Relaxed structures from a DFT study of Nb on Ba's site in BaTiO3 (R3m)

They can include metastable forms and reference structures, such as a clean host or a free molecule. Learned potentials proposed many of the starting structures, and made any amorphous part.

A periodic cell (Ba25NbO78Ti26, charge +2, atomic moments summing to 0.8 μB), relaxed in r2SCAN with forces of up to 0.14 eV/Å left:
130
Lattice="-2.8399 11.4772 -4.6628 -8.5196 -1.6396 -9.3255 -5.6797 6.5584 9.3255" pbc="T T T"
O -9.902 4.141 -11.575
O -9.979 9.064 -11.563
Ti -11.372 9.833 -10.642
O -8.511 3.312 -9.283
Ba -8.512 8.203 -9.302
O -9.946 5.773 -9.24
O -11.346 8.181 -9.232
O -12.79 10.683 -9.233
O -9.884 10.695 -9.232
O -7.103 10.666 -9.235
O -14.179 13.089 -9.238
Ti -11.332 6.57 -8.256
Ti -8.503 11.47 -8.258
Ti -8.533 1.491 -8.216
Ba -8.502 4.913 -6.988
Ba -11.327 9.845 -7.011
Ba -5.656 9.827 -6.973
O -8.527 0.038 -6.9
O -9.953 2.491 -6.902
O -7.05 2.486 -6.905
O -11.346 4.901 -6.894
O -5.661 4.905 -6.902
O -12.802 7.402 -6.882
O -9.895 7.404 -6.893
O -7.102 7.395 -6.894
O -8.489 9.822 -6.895
O -12.717 12.305 -6.89
O -9.922 12.316 -6.887
Ti -11.326 3.281 -5.93
Ti -5.674 3.278 -5.92
Ti -8.482 8.205 -5.911
Ti -11.299 13.115 -5.916
Ba -8.488 1.645 -4.661
Ba -11.312 6.566 -4.659
Ba -8.495 11.481 -4.655
O -5.651 1.625 -4.558
O -9.882 4.123 -4.571
O -7.089 4.123 -4.566
O -4.193 4.149 -4.562
O -8.493 6.546 -4.554
Ba -5.655 6.555 -4.65
O -12.759 9.033 -4.582
O -9.952 9.046 -4.559
O -7.028 9.055 -4.566
O -4.241 9.137 -4.59
Ba -14.169 11.465 -4.637
O -11.351 11.459 -4.563
O -5.72 11.512 -4.555
O -12.853 14.009 -4.585
O -9.923 13.952 -4.554
O -15.735 14.219 -4.631
Ti -8.466 4.926 -3.587
Ti -11.324 9.856 -3.585
Ti -5.603 9.87 -3.591
Ti -2.803 4.789 -3.48
Ti -14.093 14.695 -3.396
Ba -11.221 3.224 -2.388
Ba -5.635 3.267 -2.319
O -2.788 3.3 -2.284
Ba -14.174 8.168 -2.304
Ba -8.455 8.228 -2.335
Ba -2.826 8.209 -2.32
Ba -11.329 13.104 -2.317
Ba -5.677 13.119 -2.321
O -14.231 13.18 -2.332
O -12.806 15.617 -2.309
O -4.14 0.852 -2.225
O -8.474 3.253 -2.234
O -9.973 5.742 -2.21
O -7.06 5.761 -2.239
O -4.26 5.764 -2.235
O -11.375 8.149 -2.242
O -5.644 8.182 -2.248
O -12.8 10.692 -2.242
O -9.922 10.664 -2.234
O -7.126 10.691 -2.215
O -4.258 10.682 -2.215
O -8.52 13.101 -2.222
O -12.846 5.653 -2.098
Ti -5.644 6.565 -1.26
Ti -8.505 11.488 -1.25
Ti -2.757 1.524 -1.152
Ti -11.209 6.647 -1.166
Ti -14.192 11.337 -1.157
Nb -13.523 4.544 -0.59
O -11.658 4.937 0.036
Ba -8.46 4.924 0.008
Ba -2.836 4.919 0.016
Ba -11.348 9.848 0.021
Ba -5.655 9.85 0.002
Ba -8.495 14.742 0.01
O -4.285 2.497 0.103
O -1.433 2.54 0.101
O -5.678 4.902 0.1
O -9.965 7.338 0.083
O -12.848 7.38 0.076
O -7.131 7.404 0.102
O -4.229 7.402 0.095
O -8.53 9.795 0.108
O -12.753 12.337 0.074
O -9.962 12.316 0.102
O -7.072 12.315 0.116
O -11.368 14.738 0.077
Ti -5.652 3.284 1.082
Ti -11.36 13.117 1.071
Ti -5.649 13.118 1.071
Ti -8.424 8.252 1.153
Ba -11.361 6.571 2.346
Ba -5.641 6.566 2.317
O -7.139 4.123 2.446
O -4.237 4.124 2.437
O -8.513 6.523 2.442
O -9.949 9.027 2.43
O -7.093 9.012 2.413
O -5.669 11.449 2.433
Ba -8.509 11.469 2.351
O -9.891 14.007 2.41
O -7.094 14.002 2.441
O -8.456 16.536 2.562
Ti -8.471 4.946 3.449
Ti -5.621 9.879 3.437
Ti -8.508 14.613 3.496
Ba -8.524 8.202 4.678
O -7.105 10.693 4.75
O -8.482 13.215 4.724
O -7.083 5.739 4.772
O -4.275 5.763 4.788
O -5.673 8.175 4.795
Ti -5.666 6.566 5.706
O -7.013 7.344 7.23

A periodic cell (Ba11NbO36Ti12, charge +2, atomic moments summing to 0.8 μB), relaxed in r2SCAN with forces of up to 0.27 eV/Å left:
60
Lattice="-5.6797 6.5584 -4.6628 2.8399 8.198 4.6628 5.6797 6.5584 -4.6628" pbc="T T T"
Ba 0.066 9.856 -6.97
O -1.45 12.278 -6.924
O 1.386 12.37 -6.898
Ti -0.004 13.125 -5.986
Ti -2.68 8.273 -5.852
Ba 2.85 11.481 -4.659
O 2.757 6.55 -4.557
Ba 0.006 6.555 -4.644
O -1.524 9.006 -4.596
O 1.344 9.019 -4.589
O -0.018 11.438 -4.591
Ba -2.841 11.478 -4.62
O 4.235 13.947 -4.594
O 1.465 14.003 -4.574
Ba 0.017 16.384 -4.633
O 2.892 16.484 -4.582
O 4.125 9.09 -4.545
Ti 5.603 9.712 -3.625
Ti 2.954 4.921 -3.499
Ti 0.114 9.898 -3.507
Ti 2.877 14.664 -3.534
Ti -2.768 4.851 -3.435
Ba 0.092 13.081 -2.388
Ba 0.015 3.274 -2.303
O -1.452 5.765 -2.326
Ba -2.861 8.194 -2.331
Ba 2.841 8.193 -2.31
O 1.395 10.632 -2.305
O -4.189 10.683 -2.261
O 2.856 13.138 -2.288
Ba 5.71 13.064 -2.308
O 4.398 15.582 -2.255
O 2.787 3.285 -2.25
O 1.363 5.768 -2.212
O -0.022 8.162 -2.228
O 5.632 8.212 -2.193
O -1.434 10.737 -2.204
O 4.203 10.676 -2.212
O -1.438 15.497 -2.227
O 1.433 15.631 -2.244
O -2.8 13.286 -2.093
Ti 0.016 6.579 -1.238
Ti -2.844 11.363 -1.171
Ti 2.947 11.491 -1.145
Ti 5.75 16.203 -1.088
Nb -2.17 14.56 -0.619
O 1.168 2.178 0.009
Ba 0 9.835 0.023
O 1.307 12.356 0.02
O -0.235 14.798 -0.039
O -0.001 4.805 0.092
O 1.392 7.392 0.131
O 4.184 7.377 0.087
O 2.792 9.839 0.107
O 4.187 12.294 0.053
O 6.996 12.312 0.084
O -1.612 12.686 0.053
Ti 2.839 8.189 1.046
O -0.016 11.533 2.282
O 1.597 8.982 2.688

A periodic cell (Ba11NbO36Ti12, charge +3), relaxed in HSE06 with forces of up to 0.11 eV/Å left:
60
Lattice="-5.6797 6.5584 -4.6628 2.8399 8.198 4.6628 5.6797 6.5584 -4.6628" pbc="T T T"
Ba 0.093 9.911 -6.992
O 2.795 9.905 -7.015
O -2.907 9.798 -6.851
O 1.352 12.462 -6.929
Ti -0.039 13.145 -6.01
Ba 2.828 11.513 -4.675
O 2.798 6.519 -4.609
O -1.548 9.013 -4.561
O 1.283 9.012 -4.588
O 0.002 11.428 -4.606
Ba -2.84 11.474 -4.641
O 4.262 13.921 -4.571
Ba 0.024 16.396 -4.647
O 2.965 16.473 -4.579
O 4.007 9.098 -4.535
O -1.498 13.878 -4.495
O 1.526 14.039 -4.545
Ti 5.41 9.673 -3.599
Ti 2.936 14.727 -3.601
Ti 0.131 9.916 -3.549
Ba 0.169 13.039 -2.44
O 4.212 5.741 -2.261
O -1.448 5.759 -2.303
Ba -2.878 8.216 -2.33
Ba 2.778 8.185 -2.31
O 1.407 10.619 -2.314
O 2.876 13.081 -2.258
Ba 5.74 13.052 -2.324
O 4.354 15.582 -2.253
O 1.505 15.662 -2.263
O 1.34 5.772 -2.225
O -0.039 8.141 -2.212
O 4.226 10.646 -2.25
O -4.107 10.74 -2.2
O -1.419 10.829 -2.188
O -1.344 15.45 -2.155
O 5.556 8.239 -2.094
O -2.803 13.44 -1.91
Ti 0.015 6.591 -1.296
Ti 0.294 16.475 -1.254
Ti -2.804 11.395 -1.163
Ti 2.986 11.526 -1.196
Ti 5.729 16.234 -1.2
Nb -1.944 14.634 -0.535
O -0.085 14.751 -0.083
Ba 0.061 9.819 -0.004
O 4.204 12.262 0.031
Ba 2.893 14.736 -0.006
O 0.844 1.727 0.132
O 0.048 4.625 0.103
O 1.427 7.342 0.143
O 2.855 9.769 0.114
O 1.336 12.312 0.065
O 7.002 12.28 0.149
O -1.534 12.764 0.114
Ti 2.834 8.165 1.037
Ti 5.818 13.177 1.097
Ti 0.14 13.003 1.238
Ba 2.893 11.44 2.344
O 1.433 9.113 2.488

A periodic cell (Ba11NbO36Ti12, charge +2, net moment 1 μB), relaxed in HSE06 with forces of up to 0.16 eV/Å left:
60
Lattice="-5.6797 6.5584 -4.6628 2.8399 8.198 4.6628 5.6797 6.5584 -4.6628" pbc="T T T"
Ba 0.058 9.873 -6.981
O 2.797 9.891 -6.996
O -2.894 9.815 -6.869
O 1.348 12.405 -6.911
Ti -0.028 13.139 -6.024
Ti -2.658 8.302 -5.851
O -2.986 6.547 -4.651
Ba 2.857 11.484 -4.66
O 2.781 6.532 -4.602
O -1.513 9.015 -4.571
O 1.322 9.033 -4.566
O 4.136 9.062 -4.567
O -0.005 11.431 -4.585
Ba -2.84 11.474 -4.635
O 4.237 13.943 -4.553
O 1.495 14.014 -4.558
Ba 0.027 16.387 -4.635
O 2.919 16.464 -4.568
Ti 5.589 9.667 -3.675
Ti 2.894 14.691 -3.573
Ti 0.128 9.922 -3.537
Ba 0.134 13.071 -2.411
O 4.205 5.739 -2.25
O -1.443 5.753 -2.288
Ba -2.859 8.195 -2.335
Ba 2.826 8.202 -2.34
O 1.402 10.634 -2.294
O 2.862 13.109 -2.262
Ba 5.743 13.053 -2.328
O 1.349 5.773 -2.225
O -0.026 8.135 -2.203
O 5.606 8.224 -2.164
O -4.141 10.71 -2.213
O 4.206 10.673 -2.227
O -1.433 10.767 -2.195
O 1.403 15.639 -2.224
O 4.327 15.593 -2.236
O -1.455 15.477 -2.145
O -2.803 13.331 -1.981
Ti 0.035 6.575 -1.275
Ti -2.813 11.358 -1.176
Ti 2.985 11.505 -1.199
Ti 5.736 16.237 -1.197
Nb -2.024 14.507 -0.534
Ba 0.04 9.815 0.001
O 4.206 12.28 0.04
Ba 2.863 14.754 -0.007
O 1.182 2.108 0.06
O 0.019 4.735 0.097
O 1.435 7.354 0.133
O 4.194 7.358 0.135
O 2.842 9.785 0.102
O 1.327 12.326 0.079
O 7.006 12.298 0.133
O -1.529 12.647 0.091
Ti 2.852 8.18 1.04
Ti 5.804 13.169 1.091
Ti 0.126 13.01 1.237
Ba 2.893 11.439 2.334
O 1.402 9.071 2.468

A periodic cell (Ba11NbO36Ti12, charge +1), relaxed in HSE06 with forces of up to 0.14 eV/Å left:
60
Lattice="-5.6797 6.5584 -4.6628 2.8399 8.198 4.6628 5.6797 6.5584 -4.6628" pbc="T T T"
Ba 0.039 9.898 -7.016
O -2.843 9.789 -6.903
O -1.452 12.289 -6.89
O -0.011 14.746 -6.886
O 1.472 17.226 -6.896
O 1.346 12.291 -6.839
Ti -0.039 13.153 -6.017
Ti 2.79 8.228 -5.814
Ti -2.655 8.296 -5.843
Ba 2.867 11.482 -4.689
Ba 0.037 6.557 -4.625
O -1.477 8.957 -4.579
O 1.393 8.993 -4.604
Ba -2.829 11.46 -4.632
O -1.429 13.939 -4.593
O 1.485 14.003 -4.553
O 4.214 13.966 -4.585
Ba 0.049 16.384 -4.628
O 2.88 16.472 -4.559
O 2.752 6.534 -4.485
O 4.211 9.097 -4.513
O -0.032 11.368 -4.544
Ti -2.852 5.051 -3.583
Ti 5.667 9.767 -3.647
Ti 0.118 9.888 -3.493
Ti 2.863 14.62 -3.521
O -1.583 5.753 -2.43
Ba 0.155 13.029 -2.404
Ba -0.011 3.349 -2.316
Ba -2.867 8.174 -2.34
Ba 2.871 8.213 -2.299
O 1.39 10.609 -2.313
O -2.794 13.09 -2.284
O 2.846 13.141 -2.291
Ba 5.686 13.078 -2.308
O -1.337 15.514 -2.272
O 5.693 17.913 -2.269
O 1.331 5.743 -2.18
O -0.018 8.139 -2.231
O -1.43 10.647 -2.202
O 4.202 10.693 -2.159
O 4.425 15.548 -2.218
O 1.448 15.614 -2.203
Ti -2.811 11.292 -1.164
Ti 0.129 6.647 -1.142
Ti 2.973 11.426 -1.092
Nb -2.418 14.512 -1.006
O -1.686 12.612 -0.074
O 1.296 2.458 0.019
Ba 0.006 9.851 0.021
O 1.206 12.384 0.025
O 6.985 12.37 0.046
O -0.358 14.774 -0.039
O -0.054 4.885 0.102
O 1.355 7.398 0.071
O 2.769 9.917 0.098
O 4.181 12.312 0.074
Ti 5.788 13.202 1.093
Ti 2.916 8.179 1.176
O 1.649 8.896 2.802

A periodic cell (Ba11NbO36Ti12, charge +1), relaxed in HSE06:
60
Lattice="-5.6797 6.5584 -4.6628 2.8399 8.198 4.6628 5.6797 6.5584 -4.6628" pbc="T T T"
O 0.005 14.513 -7.2
O 1.365 12.381 -7.081
Ba 0.043 9.847 -6.967
O 2.773 9.878 -6.985
O -2.897 9.789 -6.894
Ti 3.009 8.134 -5.756
Ti -2.714 8.279 -5.849
Ti 0.008 13.132 -5.614
O 4.139 9.02 -4.671
O -0.008 11.478 -4.655
O -1.386 13.91 -4.728
O 1.347 13.921 -4.683
O 2.78 6.546 -4.618
Ba 0.022 6.565 -4.631
O -4.436 8.71 -4.591
O -1.533 9.026 -4.596
O 1.31 9.038 -4.577
Ba -2.799 11.491 -4.603
Ba 2.878 11.512 -4.587
O 4.217 13.938 -4.564
Ba 0.042 16.404 -4.59
O -3.011 6.591 -4.534
O 2.829 16.354 -4.5
Nb -4.879 6.837 -4.013
Ti 3.026 5.005 -3.542
Ti 0.136 9.839 -3.466
Ti -2.673 4.832 -3.356
Ti 5.694 9.953 -3.431
Ti 3.005 14.802 -3.439
O 4.231 5.662 -2.384
Ba 0.067 3.245 -2.272
O -1.468 5.708 -2.295
O 1.368 5.765 -2.259
O -0.02 8.178 -2.271
Ba 2.897 8.205 -2.3
O 7.018 10.529 -2.348
O 1.349 10.624 -2.348
O 4.275 10.597 -2.307
O 2.806 13.069 -2.283
Ba 5.712 13.144 -2.297
O -1.451 15.514 -2.279
O 4.212 15.54 -2.274
Ba -2.716 8.319 -2.163
O -1.473 10.743 -2.153
Ba 0.043 13.146 -2.247
O 1.358 15.574 -2.193
Ti 0.164 6.615 -1.18
Ti 2.946 11.492 -1.074
Ti -2.736 11.692 -1.126
O 0.03 4.811 0.047
O 1.359 7.355 -0.004
Ba 0.044 9.848 0.024
O 2.812 9.913 -0.027
O 6.969 12.239 0.029
O 4.184 12.276 0.001
O -1.606 12.585 0.05
O 1.338 12.333 0.055
Ti 2.891 8.259 1.287
O 2.75 6.459 2.337
O 1.323 9.073 2.383
